Calculated properties

BLYP predicts that CdMgSSe [P3m1, no. 156] has a calculated Eg^dir of 1.576 eV.
PET-OMat-S (machine-learned potential) predicts that ZrCoAs [F-43m, no. 216] has a polycrystalline longitudinal sound velocity of 5.698 km s⁻¹, a shear sound speed (polycrystalline) of 3.329 km s⁻¹ and a Debye temperature (elastic) of 431.2 K.
HSE06@PBE predicts that zinc-blende ZnO ((111) biaxial strain, ε = +2%) has a calculated energy gap of 2.3 eV. When unstrained ZnO (zinc blende, F-43m) is measured, the band gap is 3.27 eV.
rev-vdW-DF2 predicts that KSnP [P63mc] (on the lattice of KSnAs) (remark: without LO-TO splitting) has a highest Γ-point phonon frequency of 278 1/cm.
PET-OMat-S (machine-learned potential) predicts that NiCuSn [P3m1, no. 156] has an average volume per atom of 16 Å³/atom.
optB86b-vdW gives RuNi [R-3m] a density of states within about 0.2 eV of the Fermi energy of 1.321 states/eV per atom and a Fermi velocity averaged over the Fermi surface of 3.712 10⁵ m/s.
B3PW91 gives zinc-blende GaSb (pressurized to 3 GPa) a calculated energy gap of 1.5 eV. In experiments on GaSb (zinc blende, F-43m) at ambient pressure, the band gap is 0.72 eV (300 K, optical absorption).
HSE06 hybrid DFT predicts that MgZnTe2 [P-4m2] (-1.5% biaxial strain in the (001) plane) has a calculated energy gap of 2.5 eV.